First-principles data

LiZnP [P63mc, no. 186] by PBEsol => Debye temperature from elastic constants 471.6 K
In2Al2AsBi3 [R3m, no. 160] by r2SCAN+SOC => calculated band gap 0.0 eV
TaFeNi2 [I4/mmm] by PBEsol+DMFT => largest screened d-shell local moment in the paramagnetic phase 1.222 μB, largest instantaneous d-shell moment m_inst 2.033 μB, quasiparticle mass renormalization 2.363
VCuSe2 [P63mc, no. 186] by PET-OMat-S (machine-learned potential) => Voigt–Reuss–Hill shear modulus 43.57 GPa, Young's modulus (Voigt–Reuss–Hill average) 113.9 GPa, second-order elastic constant C11 141.0 GPa, second-order elastic constant C12 58.92 GPa, second-order elastic constant C13 74.11 GPa, second-order elastic constant C33 208.7 GPa
Hf3Rh6Zn2Ga [Immm, no. 71] by OFR2 => D(E) averaged from about 0.4 eV below to about 0.4 eV above E_F 0.460 states/eV per atom
BaSrTiTe4 [P21/m, no. 11] by TASK => calculated band gap 1.7 eV
ordered In0.25Ga0.75As0.5Sb0.5 [Amm2, no. 38] by MS0 => enthalpy of formation -0.2 eV atom⁻¹
ordered Zr0.75Ti0.25AuAl [C2/m, no. 12] by r²SCAN => D(E) averaged from about 0.4 eV below to about 0.4 eV above E_F 0.586 states/eV per atom, degree of spin polarisation around E_F -8.54 %, highest zone-center phonon frequency of the computed cell 342.9 1/cm, max. atomic spin moment m_s 0.965 μB
Na4CdN2 [R-3m, no. 166] by PET-OMAD-S (machine-learned potential) => bulk modulus B_0 38 GPa
YAl3Si2O10 [Pnn2, no. 34] by PBEsol => average volume per atom 12 Å³/atom
ordered InP0.5Sb0.5 [C2/m, no. 12] by PET-MAD-S 1.6 (machine-learned potential) => average volume per atom 24 Å³/atom
Ge2TeSe6 [C2/m, no. 12] by OFR2 => D(E) averaged from about 0.2 eV below to about 0.2 eV above E_F 0.162 states/eV per atom
CuCd2AlSe4 [I-42m] by PET-OMat-S (machine-learned potential) => average volume per atom 26 Å³/atom
Ti2TaSi6 [C222] by PET-OMAD-S (machine-learned potential) => Voigt–Reuss–Hill shear modulus 106.2 GPa, Young's modulus (Voigt–Reuss–Hill average) 258.2 GPa, ν_H 0.215, polycrystalline longitudinal elastic wave velocity v_l 7.059 km/s, transverse acoustic velocity v_T in polycrystalline form 4.251 km/s, Debye temperature from elastic constants 581.0 K
Rb5HBr3F [Cm, no. 8] by HSE06 => average volume per atom 36 Å³/atom
SnSTe [I212121, no. 24], -1% strain applied along the [100] axis by SevenNet-l3i5+D3(BJ) (machine-learned potential) (remark: doubtful: it relaxed to a cell whose proportions differ from the given one's by over 8%) => E_strained − E_unstrained 0.176 meV per atom, uniaxial stress (tension positive) -0.170 GPa
AgBiO3 [C2/m, no. 12] by HSE06 => enthalpy of formation -0.5 eV atom⁻¹
CGe3 [P-4m2, no. 115] by GFN1-xTB (tight binding) => Voigt–Reuss–Hill shear modulus 46.65 GPa, Young's modulus (Voigt–Reuss–Hill average) 120.4 GPa, second-order elastic constant C11 162.9 GPa, second-order elastic constant C12 57.74 GPa, second-order elastic constant C13 66.80 GPa, second-order elastic constant C33 152.0 GPa
Ag2InSn [Amm2, no. 38] by optB86b-vdW => D(E) averaged from about 0.2 eV below to about 0.2 eV above E_F 0.326 states/eV per atom, avg. Fermi velocity v_F 9.744 10⁵ m/s
zinc-blende Si0.5Ge0.5, +3.6% axial strain along [001] at fixed cross-section by DD-RSH-CAM => calculated smallest direct gap 1.879 eV
CdHfN2 [I-42d] by PBEsol => Voigt–Reuss–Hill shear modulus 40.75 GPa, Young's modulus (Voigt–Reuss–Hill average) 111.3 GPa, second-order elastic constant C11 170.6 GPa, second-order elastic constant C12 116.5 GPa, second-order elastic constant C13 122.9 GPa
InMoO4F [C2/m, no. 12] by PET-OMat-S (machine-learned potential) => average volume per atom 18 Å³/atom
ordered AlAs0.5P0.25Sb0.25 [I-4, no. 82] by PET-OMAD-S+D3(BJ) (machine-learned potential) (remark: without LO-TO splitting) => top zone-centre optical mode 404 1/cm
NiPd3O4 [Fmmm] by r²SCAN => avg. distance from Ni to its 4 NNs 1.888 Å
Pb4SnTe5 [R-3m, no. 166] by r2SCAN+rVV10 (remark: doubtful: it includes the strain energy of another functional's geometry) => enthalpy of formation -0.5 eV atom⁻¹
ZnCrF6 [R-3, no. 148], +2.4% strain applied along the [0001] axis by LDA+U (remark: doubtful: the cell isn't fully relaxed) => max. atomic spin moment m_s 2.048 μB, E_strained − E_unstrained 2.568 meV per atom, uniaxial stress (tension positive) 2.409 GPa
2H-MoTe2, +2% biaxial strain in (0001), no Poisson relaxation by LDA (VWN) => calculated smallest direct gap 0.858 eV [expt.: MoTe2 (P63/mmc): smallest direct gap 1.06 eV (roughly, as the A exciton's energy, at an unstated temperature, by spectroscopic ellipsometry, on exfoliated multilayer flakes)]
Na2YBiTe3Se [Pm, no. 6] by HSE06 => highest zone-center phonon frequency of the computed cell 183.6 1/cm, alloy formation enthalpy from the P2/m parent compounds Na2YBiSe4 and Na2YBiTe4 3.928 meV per atom
Sc2Cd [P63/mmc, no. 194] by HSE12+SOC => calculated band gap 0.0 eV
ordered AlAs0.2Sb0.8 [Cm, no. 8] by LDA => directionally averaged hole effective mass (harmonic mean) 0.206 m_e
Na2AuF [R-3m, no. 166] by vdW-DF2 (remark: doubtful: it relaxed to a cell whose proportions differ from the given one's by over 8%) => D(E) averaged from about 0.2 eV below to about 0.2 eV above E_F 0.251 states/eV per atom, avg. Fermi velocity v_F 5.413 10⁵ m/s
Li3LaSb2 [P-3m1, no. 164] by r²SCAN (remark: without LO-TO splitting) => top zone-centre optical mode 368 1/cm